MoWO4 (space group P-6m2, No. 187), -3% (0001) biaxial strain
functional: optB88-vdW
orientationally averaged effective hole mass (harmonic average): 0.543 m_e
strain energy: 46.21 meV/atom
average in-plane normal stress (+ tensile, − compressive): -22.73 GPa

In7Te10 (space group R32, No. 155)
functional: DFT-PBEsol
lattice constant a: 14.86 Å
lattice parameter c: 18.88 Å
D_calc: 5.741 g/cm^3
average nearest-neighbor distance: 2.780 Å
minimum first-shell distance around In: 2.742 Å
maximum first-shell In–neighbour separation r_max: 2.864 Å
lab value: a = 14.873, c = 18.91 Å (diffraction)

Sn2EuBaO6 (space group P4/mmm, No. 123)
functional: DFT-PBEsol
E_form: -2.3 eV per atom

MnScO3 (space group P63cm, No. 185)
functional: PBE+U
E_form: -3.0 eV per atom